Compound; Symmetry; System; Method; Remark; Result; measured
ordered Sn0.25Si0.625Ge0.125; P3m1; Ge-site In, site fraction 1/4; LAK; doubtful; density of states N(E) averaged over approximately E_F ± 0.4 eV 0.102 states/eV per atom; -
ZnO; -; (110) film, about 10 Å thick, with Cd for the outermost Zn; revPBE; -; electron affinity 4.7 eV; -
cubic BAs; F-43m; neutral As interstitial, 32-site supercell; LDA; -; "total magnetization of the cell 0.926 μ_B; maximum local spin moment 0.221 μ_B"; -
PbSiCS; R3m; nanosheet, 1L; PBE+D3(BJ); -; "nearest-neighbor distance averaged over all atoms 2.035 angstrom; thickness between the outermost atoms 3.969 angstrom; a 3.571 angstrom"; -
ordered Cd0.5Zn0.5Te0.75Se0.25; R3m; -; PBE+D3(BJ); doubtful: it includes the strain energy of another functional's geometry; energy relative to the composition-weighted average of CdZnTe2 and CdZnSe2 in their R3m forms 32.31 meV atom⁻¹; -
TiWTe4; -; nanosheet; GGA-PBEsol; -; heat of formation -0.3 eV atom⁻¹; -
NiAgSrAs2; I-4m2; (100) slab, 8.5 Å slab; GGA-PBEsol; -; γ_surf 0.8 J/m^2; -
BiAlW; I4mm; neutral W-site vacancy, 27-atom supercell, referenced to the pure elements; GGA-PBE; -; defect formation energy -0.4 eV; -
BiNaS2; Fdd2; -; LDA; doubtful; heat of formation -0.9 eV atom⁻¹; -
CdSe; -; (10-10)-oriented film, thickness ~15 Å, Te replacing the outermost Se atoms; HSE; -; calculated direct gap E_g,dir 1.449 eV; -
Al4In2As5P; Cm; -; HSE; -; calculated band gap 1.9 eV; -
ZrHf2STe5; Cm; -; r²SCAN+rVV10; doubtful: it includes the strain energy of another functional's geometry; heat of formation -1.1 eV atom⁻¹; -
Cu2NiSn; P21/m; (010) surface, 8.6 Å film; r²SCAN; -; calculated band gap 0.0 eV; -
ordered W0.5Mo0.5S2; P-6m2; -; r²SCAN+rVV10; -; "calculated largest spacing between adjacent energy levels near the Fermi level 0.990 eV; calculated energy gap between occupied and unoccupied states 0.990 eV"; W0.5Mo0.5S2 (alloy, P63/mmc): band gap = 1.4 eV (photoluminescence at ambient conditions)
ZnN4H8Br2; C2/m; N-site Si, site fraction 1/8; PBE0@PBE; -; "calculated largest spacing between adjacent energy levels near the Fermi level 2.320 eV; calculated energy gap between occupied and unoccupied states 2.222 eV; total magnetization of the cell 1 μ_B; maximum local spin moment 0.213 μ_B"; -
ordered Hf0.5Zr0.5O2; I41/a; -; GGA-PBEsol; doubtful; average distance between Hf and its 4 nearest neighbours 2.056 angstrom; -
wurtzite SiC; -; neutral C-site vacancy, 48-site supercell, μ_Si at the Si-rich limit; GGA-PBEsol; -; defect formation energy 4.3 eV; -
NbTiCN; R3m; C-site Cl, with 25% chlorine; GGA-PBEsol; -; density of states N(E) averaged over approximately E_F ± 0.4 eV 0.420 states/eV per atom; -
ordered Ga0.5Al1.5O3; R-3; (11-20) slab, 4.9 Å slab; HSE; -; calculated direct gap E_g,dir 5.211 eV; Ga0.5Al1.5O3 (alloy, R-3c): band gap = 7.88 eV (film, XPS energy-loss onset)
ZnS; R3m; S-site P, doped at 1 in 16, biaxially strained by -1% in the (111) plane; GGA-PBE; doubtful: it includes the strain energy of another functional's geometry; substitution energy E_sub 2.3 eV; -
Ba5P4; Pnma; (001) surface, 8.4 Å film; GGA-PBE; -; electron affinity 1.3 eV; -
Ti4Zr2TaHfSi8; Cm; -; GGA-PBEsol; -; heat of formation -0.8 eV atom⁻¹; -
ordered In0.5Ga0.5N; R3m; neutral In-site vacancy, 28-atom supercell, referenced to the pure elements; PBEsol+D3(BJ); doubtful: it includes the strain energy of another functional's geometry; defect formation energy 6.6 eV; -
GaAgNiMn; P4mm; -; GGA-PBE; -; magnetic moment per atom 0.8 μB per atom; -